compound; symmetry; system; measured; theory; remark; energy of formation [eV per atom]
RuRh; P2/m, #10; -; -; SevenNet-0 (machine-learned potential); -; 0.05
Sr2ZrTiO6; P4mm, #99; -; -; DFT-PBE; -; -3.17
FeAsI; Pmn2_1, #31; -; -; SevenNet-0 (machine-learned potential); -; -0.05
copper(I) gallium oxide; Cmmm, #65; initial space group Cmmm, variant 1; -; DFT-PBEsol; -; -1.13
InAl5N5P; P3m1, #156; -; -; DFT (LDA); -; -1.28
Sc2Ge2Te5; P-3m1, #164; P-3m1-ordered, unlike-pair fraction 0%; -; PET-OMAD-S (machine-learned potential); doubtful: it includes the strain energy of another functional's geometry; -0.63
rocksalt zirconium monosulfide; -; -; -; DFT-PBEsol; -; -1.54
Zr2NO; R-3m; -; -; DFT-r2SCAN; doubtful: it includes the strain energy of another functional's geometry; -2.32
ScAlGaN3; C2/c, #15; -; -; DFT-PBE; -; -0.95
V4C3N; Pm-3m, #221; -; -; DFT-r2SCAN; -; -0.72
lithium metatantalate; Cmcm, #63; -; LiTaO3 (rhombohedral, R3c): formation enthalpy = -1416 kJ/mol (powder, 298 K, oxide melt solution calorimetry with thermochemical cycle); DFT (LDA); doubtful: it includes the strain energy of another functional's geometry; -2.79
Sr2TiVTe6; P-3m1; -; -; DFT-PBEsol; -; -0.81